First-principles data

We ran LDA on RbScSe$_{2}$ (No. 166) and found that its calculated min. direct gap is 1.875 eV.

When SnHgTeSe (No. 8) is calculated with B1WC, the calculated min. direct gap is 1.467 eV.

When BeMg$_{2}$Zn$_{2}$Te$_{5}$ (No. 160) (uniaxial strain ε = +1.2% along [1$\bar{1}$00]) is calculated with PBEsol, the calculated min. direct gap is 1.549 eV.

We ran PBE0 on GaAl$_{4}$As$_{2}$P$_{3}$ (No. 119) and found that its calculated min. direct gap is 2.846 eV.

When InAl3N4 (P3m1) is calculated with GW (G0W0 from r²SCAN), the calculated min. direct gap is 2.854 eV.

When BaMgBiF (P4/nmm) is calculated with MN15-L, the calculated min. direct gap is 0.944 eV. Measurements on BaMgBiF (P4/nmm) find a band gap of 0.9 eV (LaOAgS-type (1111) tetragonal, powder, diffuse reflectance).

We ran r²SCAN on Al$_{3}$PBiSb (No. 156) and found that its calculated min. direct gap is 0.153 eV.

We ran HSE06 on Bi2O2S (Pnnm) and found that its calculated min. direct gap is 2.103 eV.

We ran HSE03 on Ag$_{2}$GeS$_{3}$ (No. 9) ((010) biaxial strain, ε = -1%) and found that its calculated min. direct gap is 1.457 eV. In experiments on unstrained Ag2GeS3 (Cmc21), the smallest direct gap is 2.13 eV (powder, UV-vis diffuse reflectance).

When Pb$_{3}$SnTe$_{4}$ (No. 12) is calculated with LDA, the calculated min. direct gap is 0.341 eV.

When BaZrO3 (I4/mcm) (-3% biaxial strain in the (001) plane) is calculated with r²SCAN-L, the calculated min. direct gap is 3.619 eV. In experiments on unstrained BaZrO3 (cubic perovskite, Pm-3m), the smallest direct gap is 4.86 eV (UV-visible transmittance).

When alpha-stannous sulfide (uniaxial strain ε = -0.75% along [010]) is calculated with LDA (remark: doubtful: it relaxed to a cell whose proportions differ from the given one's by over 8%), the calculated min. direct gap is 0.511 eV. Experiment gives unstrained SnS (alpha-SnS, orthorhombic Pnma) a smallest direct gap of 1.39 eV (single crystal, 27 K, spectroscopic ellipsometry).

When CsK$_{2}$BiF$_{6}$ (No. 146) (under 6 GPa) is calculated with r²SCAN, the calculated min. direct gap is 5.418 eV.

When Sr$_{3}$Sc$_{2}$O$_{6}$ (No. 139) is calculated with r²SCAN+D3(BJ)-ATM, the calculated min. direct gap is 3.032 eV.

When Ge$_{2}$AlTaO$_{6}$ (No. 166) is calculated with LDA, the calculated min. direct gap is 2.224 eV.

We ran GW (G0W0 from HSE06) on CsHO (No. 36) and found that its calculated min. direct gap is 6.585 eV.

When hafnium(IV) oxide (No. 29) is calculated with DD-RSH-CAM, the calculated min. direct gap is 7.387 eV. In experiments on HfO2 (monoclinic, P21/c), the smallest direct gap is 5.61 eV (powder, 300 K, diffuse reflectance).

We ran HSE06 on Nowotny–Juza lithium zinc phosphide ((111) biaxial strain, ε = -3%) and found that its calculated min. direct gap is 2.560 eV.

When Sc$_{2}$InAlN$_{4}$ (No. 156) is calculated with r²SCANh, the calculated min. direct gap is 2.845 eV.

We ran DD-r²SCANH on strontium hafnium oxide (No. 63) ((010) biaxial strain, ε = +1.5%) and found that its calculated min. direct gap is 6.609 eV. Experimentally, SrHfO3 (Pnma) has a band gap of 6.1 eV (film, spectroscopic ellipsometry).

When BaTiS3 (R-3c) (on the lattice of BaHfS3) is calculated with MS1, the calculated min. direct gap is 0.518 eV. Experimentally, unstrained BaTiS3 (hexagonal, P63cm) has a band gap of 0.3 eV (approximate value).

When Rb$_{2}$NaInI$_{4}$ (No. 10) ((100) biaxial strain, ε = -1.5%) is calculated with PBE0, the calculated min. direct gap is 4.246 eV.

We ran evGW0@r²SCAN on zinc-blende boron monoarsenide (uniaxial strain ε = +1% along [001]) and found that its calculated min. direct gap is 4.250 eV. As measured, unstrained BAs (zinc blende, F-43m) has a smallest direct gap of 4.12 eV (300 K, spectroscopic ellipsometry).

We ran AM05 on SrMg$_{2}$N$_{2}$ (No. 164) (uniaxial ε_[1$\bar{1}$00] = +1.5%, ε$_{⊥}$ = 0) and found that its calculated min. direct gap is 1.737 eV.